Calculations on KMgSb (P4/nmm) with PBEsol (remark: without LO-TO splitting) yield a highest-frequency Γ mode without LO–TO splitting of 266 cm^-1.

With PBEsol, we obtain for CsZnSb (P-6m2) an atomic volume of 34.8 Å³/atom.

With HSE06, we obtain for SnCdTe<sub>2</sub> (P3m1) a theoretical minimum direct band gap of 0.445 eV.

Calculations on K3BrCl2F6 (C2/m) with r²SCAN yield an average ε<sub>∞</sub> of 2.166 and a n<sub>∞</sub> (orientational average) of 1.472.

Calculations on NiAg5 (Cmmm) (+1.5% biaxial strain in the (001) plane) with r²SCAN+SOC yield a DOS within ~0.2 eV of E<sub>F</sub> of 0.354 states/eV per atom.

Calculations on PtPdPb (C2/m) with PET-OMat-S (machine-learned potential) yield a min. optical phonon freq. at Γ (imag. as negative) of 48.63 cm^-1.

Calculations on ω-Nb (P6/mmm) (uniaxial strain ε = +1.5% along [1-100]) with EAM (force field) yield an E(ε) − E(0) of 0.853 meV atom⁻¹ and a σ (uniaxial, tension positive) of 0.994 GPa.

With PBEsol, we obtain for Ru<sub>6</sub>ZnSi (P4/mmm) (lattice fixed to that of Fe<sub>6</sub>ZnSi) (remark: doubtful: it relaxed to a cell whose proportions differ from the given one's by over 8%) a DOS within ~0.2 eV of E<sub>F</sub> of 0.969 states/eV per atom.

Calculations on TaGa<sub>2</sub>Al (I4/mmm) with TM yield an atomic volume of 15.3 Å³/atom.

With PBEsol, we obtain for MgSb2O6 (P-31m) an atomic volume of 11.8 Å³/atom. When MgSb2O6 (P42/mnm) is measured, the volume is 10.97 Å³/atom (diffraction).

Calculations on Rb<sub>2</sub>TiCl<sub>2</sub>I<sub>4</sub> (C2/m) with r²SCAN (remark: doubtful) yield an ε(0) of 13.4.

Calculations on La<sub>2</sub>CoNiO<sub>6</sub> (R-3) (shear strain of +2.4% between the [11-20] and [1-100] directions) with mBEEF yield a magnetic moment of 0.30 μB/atom.

Calculations on MgMn3STe3 (C2) with PET-OMat-S (machine-learned potential) (remark: doubtful) yield an enthalpy of formation of -0.36 eV per atom.

Calculations on Sc3Cu2Zn (P4/mmm) with PBEsol yield an enthalpy of formation of -0.31 eV per atom.

With PBEsol, we obtain for LaCu<sub>2</sub>Pt<sub>3</sub> (Cmmm) (remark: without LO-TO splitting) a highest-frequency Γ mode without LO–TO splitting of 250 cm^-1.

With MACE-MPA-0+D3(BJ) (machine-learned potential), we obtain for MgSnO<sub>3</sub> (P2<sub>1</sub>/m) (biaxially strained by +3% in the (001) plane) an atomic volume of 14.2 Å³/atom.

With PBEsol, we obtain for Au<sub>4</sub>AgIn (C2/m) (uniaxial strain ε = +0.8% along [001]) a min. optical phonon freq. at Γ (imag. as negative) of 52.65 cm^-1.

With PBEsol, we obtain for ordered Ga<sub>0.8</sub>Al<sub>0.2</sub>N (R3m) a theoretical minimum direct band gap of 2.006 eV. As measured, Ga0.8Al0.2N (alloy, wurtzite, P63mc) has a band gap of 3.88 eV (film, 295 K, optical transmission).

With PBEsol, we obtain for NaLiCdO2 (P3m1) a theoretical electronic band gap of 0.98 eV.

Calculations on LaCaNiCu (Amm2) with PBEsol yield an enthalpy of formation of -0.16 eV per atom.

With r²SCAN, we obtain for La<sub>4</sub>Sc (R-3m) (at 0.5 GPa) a length of lattice vector a of 3.638 angstrom, a c-axis lattice parameter of 44.03 angstrom, a D<sub>calc</sub> of 5.928 g/cm³, an average nearest-neighbor distance of 3.508 angstrom, a minimum first-shell distance around La of 3.421 angstrom and a maximum first-shell bond length around lanthanum of 3.743 angstrom.

Calculations on Si<sub>3</sub>GeSn<sub>2</sub> (I-4m2) (biaxially strained by +2% in the (001) plane) with r²SCAN yield a length of lattice vector a of 4.225 angstrom, a c-axis lattice parameter of 17.32 angstrom, a D<sub>calc</sub> of 4.236 g/cm³, an average nearest-neighbor distance of 2.541 angstrom, a minimum first-shell distance around Sn of 2.595 angstrom and a maximum first-shell bond length around tin of 2.598 angstrom.

With PBEsol on HSE06 bands + SOC, we obtain for wurtzite ZnO (P6<sub>3</sub>mc) (biaxially strained by +0.8% in the (10-10) plane) a directionally averaged electron mobility at room temperature of 365.7 cm²/(V s), a mean electron mobility in the plane of strain at room temperature of 355.8 cm²/(V s) and a μ<sub>e</sub>,⊥(300 K) along the strain-plane normal of 385.4 cm²/(V s). Measurements on unstrained ZnO (wurtzite, P63mc) find an electron mobility of 200 cm²/(V s) (bulk).

Calculations on LaScNi2Sn2 (P-3m1) (at 1 GPa) with PBEsol (remark: without LO-TO splitting) yield a highest-frequency Γ mode without LO–TO splitting of 233 cm^-1.

Calculations on TaNb<sub>2</sub>SiC<sub>4</sub> (P3m1) with PBEsol (remark: without LO-TO splitting) yield a highest-frequency Γ mode without LO–TO splitting of 698 cm^-1.

Calculations on ordered Cd<sub>0.75</sub>Zn<sub>0.25</sub>S<sub>0.5</sub>Te<sub>0.5</sub> (R3m) with Stillinger-Weber (force field) yield an atomic volume of 27.8 Å³/atom.

With PBEsol, we obtain for baddeleyite-type TaNO (biaxially strained by -0.8% in the (010) plane) (remark: without LO-TO splitting) a highest-frequency Γ mode without LO–TO splitting of 832 cm^-1. In the lab, unstrained TaNO (P21/c) shows a highest zone-centre phonon of 835 cm⁻¹ (powder, Raman at ambient conditions).

With HSE06, we obtain for Sn<sub>2</sub>C<sub>9</sub>Si (P3m1) an atomic volume of 9.8 Å³/atom.

With PBEsol, we obtain for ordered Mg<sub>0.125</sub>Cd<sub>0.25</sub>Zn<sub>0.625</sub>S (P3m1) an elastic tensor component C<sub>33</sub> of 131.2 GPa, an elastic tensor component C<sub>44</sub> of 20.38 GPa, a VRH Poisson's ratio of 0.338, a polycrystalline longitudinal elastic wave velocity v<sub>l</sub> of 4.999 km/s, a transverse sound velocity v<sub>t</sub> of the polycrystalline aggregate of 2.475 km/s and a Debye temperature (elastic) of 300.2 K.

With vdW-DF3-opt1, we obtain for CaMgBiI (R-3m) an enthalpy of formation of -1.14 eV per atom.

Calculations on NbZrC (P3m1) with HSE06 (remark: doubtful: it includes the strain energy of another functional's geometry) yield an enthalpy of formation of -0.63 eV per atom.

With PBEsol, we obtain for Be4SeO3 (P-43m) (remark: doubtful) an ε(0) of 11.8.